Computed values

- L12 NbZn<sub>3</sub>: GGA-PBEsol C<sub>44</sub> 100.5 GPa, Poisson's ratio (Voigt–Reuss–Hill average) 0.257, polycrystalline longitudinal elastic wave velocity v<sub>l</sub> 5.485 km/s, transverse sound velocity v<sub>t</sub> of the polycrystalline aggregate 3.139 km/s, Debye characteristic temperature from elastic data 424.6 K
- argutite (GeO<sub>2</sub>), under 8 GPa: PET-OMAD-S (machine-learned potential) C<sub>44</sub> 157.0 GPa, Poisson's ratio (Voigt–Reuss–Hill average) 0.323 [observed: GeO2 (rutile structure, P42/mnm) at ambient pressure: C44 = 161.5 GPa (298 K); GeO2 (tetragonal, P42/mnm) at ambient pressure: Poisson's ratio = 0.26 (isotropic average)]
- cubic Ru<sub>2</sub>GeSi [#225]: GGA-PBEsol C<sub>44</sub> 69.07 GPa, Drude plasma energy ħω_p averaged over directions 6.151 eV, product of resistivity and electron mean free path, averaged over directions 14.67 10⁻¹⁶ Ω m², Poisson's ratio (Voigt–Reuss–Hill average) 0.329, polycrystalline longitudinal elastic wave velocity v<sub>l</sub> 6.347 km/s, transverse sound velocity v<sub>t</sub> of the polycrystalline aggregate 3.204 km/s
- 3C-SiC, under 10 GPa: GGA-PBEsol C<sub>44</sub> 261.2 GPa, Poisson's ratio (Voigt–Reuss–Hill average) 0.198, polycrystalline longitudinal elastic wave velocity v<sub>l</sub> 12.44 km/s, transverse sound velocity v<sub>t</sub> of the polycrystalline aggregate 7.629 km/s, Debye characteristic temperature from elastic data 1167 K [observed: SiC (3C, F-43m) at ambient pressure: Debye temperature = 1200 K; SiC (cubic, F-43m) at ambient pressure: C44 = 256 GPa, longitudinal speed of sound = 11.2 km/s; SiC (phase not stated) at ambient pressure: transverse speed of sound = 7600 m/s, or 7.6 km/s (ceramic, 1.8% porosity); SiC (β, cubic, F-43m) at ambient pressure: Poisson's ratio = 0.16 (polycrystal, chemical vapor deposited)]
- cubic Sr [#229]: GGA-PBEsol C<sub>44</sub> 15.20 GPa, Poisson's ratio (Voigt–Reuss–Hill average) 0.261 [observed: Sr (α (A1), Fm-3m): Poisson's ratio = 0.28 (298 K)]
- 2H-CuInO<sub>2</sub>: PET-OMAD-S (machine-learned potential) C<sub>44</sub> 11.70 GPa, Poisson's ratio (Voigt–Reuss–Hill average) 0.389, polycrystalline longitudinal elastic wave velocity v<sub>l</sub> 5.220 km/s, transverse sound velocity v<sub>t</sub> of the polycrystalline aggregate 2.222 km/s, Debye characteristic temperature from elastic data 312.8 K
- CdZnS2 [P-4m2]: PET-OMAD-S (machine-learned potential) C<sub>44</sub> 34.16 GPa, Poisson's ratio (Voigt–Reuss–Hill average) 0.338, polycrystalline longitudinal elastic wave velocity v<sub>l</sub> 4.659 km/s, transverse sound velocity v<sub>t</sub> of the polycrystalline aggregate 2.304 km/s, Debye characteristic temperature from elastic data 275.4 K
- rhombohedral VNbCS [#160]: MACE-MPA-0 (machine-learned potential) C<sub>44</sub> 51.78 GPa, Poisson's ratio (Voigt–Reuss–Hill average) 0.287, polycrystalline longitudinal elastic wave velocity v<sub>l</sub> 6.068 km/s, transverse sound velocity v<sub>t</sub> of the polycrystalline aggregate 3.315 km/s, Debye characteristic temperature from elastic data 470.0 K
- tetragonal Ti<sub>2</sub>VCN<sub>2</sub> [#107]: PET-OMat-S (machine-learned potential) C<sub>44</sub> 162.7 GPa, Poisson's ratio (Voigt–Reuss–Hill average) 0.236, polycrystalline longitudinal elastic wave velocity v<sub>l</sub> 9.601 km/s, transverse sound velocity v<sub>t</sub> of the polycrystalline aggregate 5.646 km/s, Debye characteristic temperature from elastic data 879.3 K
- zinc-blende BeS [F-43m]: GGA-PBE C<sub>44</sub> 82.40 GPa, Poisson's ratio (Voigt–Reuss–Hill average) 0.212, polycrystalline longitudinal elastic wave velocity v<sub>l</sub> 8.790 km/s, transverse sound velocity v<sub>t</sub> of the polycrystalline aggregate 5.311 km/s, Debye characteristic temperature from elastic data 717.2 K
- NaCl: GGA-PBE C<sub>44</sub> 12.24 GPa, Poisson's ratio (Voigt–Reuss–Hill average) 0.250, polycrystalline longitudinal elastic wave velocity v<sub>l</sub> 4.509 km/s, transverse sound velocity v<sub>t</sub> of the polycrystalline aggregate 2.605 km/s, Debye characteristic temperature from elastic data 301.8 K [observed: C44 = 12.7 GPa (NaCl structure, 298 K, adiabatic), Poisson's ratio = 0.255 (NaCl structure, polycrystal, 298 K, Voigt-Reuss-Hill average of single-crystal constants, from single-crystal elastic constants), longitudinal speed of sound = 4.5 km/s (halite, isotropic polycrystalline average), transverse speed of sound = 2.63 km/s (halite, isotropic polycrystal average), Debye temperature = 321 K (from elastic constants)]
- Pd [Fm-3m], at 4 GPa: GGA-PBEsol C<sub>44</sub> 83.41 GPa, Poisson's ratio (Voigt–Reuss–Hill average) 0.382, polycrystalline longitudinal elastic wave velocity v<sub>l</sub> 4.942 km/s, transverse sound velocity v<sub>t</sub> of the polycrystalline aggregate 2.162 km/s, Debye characteristic temperature from elastic data 299.6 K [observed: Pd (Fm-3m) at ambient pressure: Poisson's ratio = 0.39 (296 K, annealed), longitudinal speed of sound = 4.599 km/s (298 K, quasi-isotropic), transverse speed of sound = 1932 m/s (polycrystal, 293 K), Debye temperature = 274 K (compiled low-temperature limit); Pd (fcc, Fm-3m) at ambient pressure: C44 = 71.2 GPa (0 K)]
- delafossite LaCuO<sub>2</sub>: PET-OMAD-S (machine-learned potential) C<sub>44</sub> 8.41 GPa, Poisson's ratio (Voigt–Reuss–Hill average) 0.428, polycrystalline longitudinal elastic wave velocity v<sub>l</sub> 5.058 km/s, transverse sound velocity v<sub>t</sub> of the polycrystalline aggregate 1.795 km/s, Debye characteristic temperature from elastic data 231.6 K
- WMoAgAl5 [P4/mmm]: EAM (force field) C<sub>44</sub> 32.12 GPa, Poisson's ratio (Voigt–Reuss–Hill average) 0.338, polycrystalline longitudinal elastic wave velocity v<sub>l</sub> 4.055 km/s, transverse sound velocity v<sub>t</sub> of the polycrystalline aggregate 2.004 km/s, Debye characteristic temperature from elastic data 260.7 K
- trigonal YAlN<sub>2</sub> [#156]: PET-OMAD-S (machine-learned potential) C<sub>44</sub> 14.17 GPa, Poisson's ratio (Voigt–Reuss–Hill average) 0.404, polycrystalline longitudinal elastic wave velocity v<sub>l</sub> 6.155 km/s, transverse sound velocity v<sub>t</sub> of the polycrystalline aggregate 2.474 km/s, Debye characteristic temperature from elastic data 345.2 K
- cubic HfPtSi [#216]: GGA-PBEsol C<sub>44</sub> 84.44 GPa, Poisson's ratio (Voigt–Reuss–Hill average) 0.323, polycrystalline longitudinal elastic wave velocity v<sub>l</sub> 4.718 km/s, transverse sound velocity v<sub>t</sub> of the polycrystalline aggregate 2.415 km/s, Debye characteristic temperature from elastic data 304.8 K
- graphite (C) [#194]: rev-vdW-DF2 C<sub>44</sub> 5.23 GPa, Poisson's ratio (Voigt–Reuss–Hill average) 0.207 [observed: C44 = 4.95 GPa (single crystal, 300 K), Poisson's ratio = 0.31 (graphite, polycrystal, 298 K, isotropic graphite, extrapolated to zero porosity)]
- cubic Mo<sub>3</sub>Ni [#221]: GGA-PBEsol C<sub>44</sub> 148.8 GPa, Poisson's ratio (Voigt–Reuss–Hill average) 0.351, polycrystalline longitudinal elastic wave velocity v<sub>l</sub> 6.080 km/s, transverse sound velocity v<sub>t</sub> of the polycrystalline aggregate 2.910 km/s, Debye characteristic temperature from elastic data 404.0 K
- TiCuAl [I4mm]: EAM (force field) (remark: doubtful: it relaxed to a cell whose proportions differ from the given one's by over 8%) C<sub>44</sub> 53.97 GPa, Poisson's ratio (Voigt–Reuss–Hill average) 0.315, polycrystalline longitudinal elastic wave velocity v<sub>l</sub> 5.027 km/s, transverse sound velocity v<sub>t</sub> of the polycrystalline aggregate 2.613 km/s, Debye characteristic temperature from elastic data 348.7 K
- tetragonal Ga<sub>2</sub>AlP<sub>3</sub> [#119]: PET-OMAD-S (machine-learned potential) C<sub>44</sub> 57.06 GPa, Poisson's ratio (Voigt–Reuss–Hill average) 0.268, calculated Vickers hardness (empirical relation) 6.628 GPa, polycrystalline longitudinal elastic wave velocity v<sub>l</sub> 6.245 km/s, transverse sound velocity v<sub>t</sub> of the polycrystalline aggregate 3.517 km/s, Debye characteristic temperature from elastic data 427.6 K
- Au: GGA-PBEsol C<sub>44</sub> 34.88 GPa, Drude plasma energy ħω_p averaged over directions 8.928 eV, product of resistivity and electron mean free path, averaged over directions 8.361 10⁻¹⁶ Ω m², Poisson's ratio (Voigt–Reuss–Hill average) 0.435, polycrystalline longitudinal elastic wave velocity v<sub>l</sub> 3.278 km/s, transverse sound velocity v<sub>t</sub> of the polycrystalline aggregate 1.109 km/s [observed: C44 = 42 GPa (fcc), plasma energy = 9.02 eV (Drude fit to measurements, epsilon infinity taken as 1), Poisson's ratio = 0.42 (fcc), longitudinal speed of sound = 3240 m/s (293 K, hard-drawn), transverse speed of sound = 1.2 km/s (polycrystal, 295 K)]
- AgMo [P4/nmm]: PET-OMAD-S (machine-learned potential) C<sub>44</sub> 47.17 GPa, Poisson's ratio (Voigt–Reuss–Hill average) 0.368, polycrystalline longitudinal elastic wave velocity v<sub>l</sub> 4.654 km/s, transverse sound velocity v<sub>t</sub> of the polycrystalline aggregate 2.123 km/s, Debye characteristic temperature from elastic data 281.7 K
- trigonal Pb<sub>3</sub>STe<sub>2</sub> [#164]: PET-OMAD-S (machine-learned potential) C<sub>44</sub> 39.60 GPa, Poisson's ratio (Voigt–Reuss–Hill average) 0.315, polycrystalline longitudinal elastic wave velocity v<sub>l</sub> 2.939 km/s, transverse sound velocity v<sub>t</sub> of the polycrystalline aggregate 1.529 km/s, Debye characteristic temperature from elastic data 162.7 K
- RuRhAgAl [F-43m]: GGA-PBEsol C<sub>44</sub> 116.4 GPa, Poisson's ratio (Voigt–Reuss–Hill average) 0.352, polycrystalline longitudinal elastic wave velocity v<sub>l</sub> 5.460 km/s, transverse sound velocity v<sub>t</sub> of the polycrystalline aggregate 2.610 km/s, Debye characteristic temperature from elastic data 360.7 K
- fluorite-type AuAl<sub>2</sub>: GGA-PBEsol C<sub>44</sub> 52.87 GPa, Poisson's ratio (Voigt–Reuss–Hill average) 0.339, polycrystalline longitudinal elastic wave velocity v<sub>l</sub> 4.703 km/s, transverse sound velocity v<sub>t</sub> of the polycrystalline aggregate 2.318 km/s, Debye characteristic temperature from elastic data 295.7 K [observed: Debye temperature = 192 K (from 197Au recoil-free fraction, Mössbauer recoil-free fraction)]
- tetragonal TaNb [#129]: PET-OMAD-S (machine-learned potential) C<sub>44</sub> 19.62 GPa, Poisson's ratio (Voigt–Reuss–Hill average) 0.434, polycrystalline longitudinal elastic wave velocity v<sub>l</sub> 3.840 km/s, transverse sound velocity v<sub>t</sub> of the polycrystalline aggregate 1.312 km/s, Debye characteristic temperature from elastic data 170.7 K [observed: TaNb (alloy, Im-3m): Debye temperature = 239 K (calorimetric, T³ term of normal-state heat capacity)]
- tetragonal InAl<sub>3</sub>P<sub>4</sub> [#115]: PET-OMAD-S (machine-learned potential) C<sub>44</sub> 48.43 GPa, Poisson's ratio (Voigt–Reuss–Hill average) 0.292, calculated Vickers hardness (empirical relation) 5.659 GPa, polycrystalline longitudinal elastic wave velocity v<sub>l</sub> 6.448 km/s, transverse sound velocity v<sub>t</sub> of the polycrystalline aggregate 3.492 km/s, Debye characteristic temperature from elastic data 416.7 K
- tetragonal TiNb<sub>2</sub>Al [#123]: r²SCAN C<sub>44</sub> 58.50 GPa, Drude plasma energy ħω_p averaged over directions 4.310 eV, ħω_p,ab 4.226 eV, Drude plasma energy ħω_p along the c axis 4.474 eV, product of resistivity and electron mean free path, averaged over directions 9.486 10⁻¹⁶ Ω m², bulk resistivity × MFP, basal plane 9.172 10⁻¹⁶ Ω m²
- B1 ZnO, under 6 GPa: GGA-PBEsol C<sub>44</sub> 83.76 GPa, Poisson's ratio (Voigt–Reuss–Hill average) 0.339, polycrystalline longitudinal elastic wave velocity v<sub>l</sub> 6.674 km/s, transverse sound velocity v<sub>t</sub> of the polycrystalline aggregate 3.292 km/s, Debye characteristic temperature from elastic data 520.1 K [observed: ZnO (P63mc) at ambient pressure: Poisson's ratio = 0.345 (isotropic average of measured elastic constants), transverse speed of sound = 2945 m/s (single crystal, thickness shear mode), Debye temperature = 416 K; ZnO (hexagonal, point group 6mm, P63mc) at ambient pressure: longitudinal speed of sound = 6400 m/s, or 6.4 km/s (single crystal, extensional mode)]
- fluorite-type PtGa<sub>2</sub> [#225]: r²SCAN C<sub>44</sub> 30.48 GPa, Drude plasma energy ħω_p averaged over directions 8.468 eV, product of resistivity and electron mean free path, averaged over directions 8.133 10⁻¹⁶ Ω m², Poisson's ratio (Voigt–Reuss–Hill average) 0.417, polycrystalline longitudinal elastic wave velocity v<sub>l</sub> 3.930 km/s, transverse sound velocity v<sub>t</sub> of the polycrystalline aggregate 1.480 km/s
- B2 RuAl: GGA-PBE C<sub>44</sub> 126.9 GPa, Poisson's ratio (Voigt–Reuss–Hill average) 0.276, polycrystalline longitudinal elastic wave velocity v<sub>l</sub> 6.659 km/s, transverse sound velocity v<sub>t</sub> of the polycrystalline aggregate 3.703 km/s, Debye characteristic temperature from elastic data 515.1 K [observed: Poisson's ratio = 0.28 (polycrystal, experimental column of Table 8)]
- PdTe2 [P-3m1]: PET-OMAD-S (machine-learned potential) C<sub>44</sub> 30.62 GPa, Poisson's ratio (Voigt–Reuss–Hill average) 0.336, polycrystalline longitudinal elastic wave velocity v<sub>l</sub> 3.664 km/s, transverse sound velocity v<sub>t</sub> of the polycrystalline aggregate 1.823 km/s, Debye characteristic temperature from elastic data 211.8 K [observed: Debye temperature = 202 K (trigonal CdI2 type, single crystal, calorimetric, thermal relaxation calorimetry)]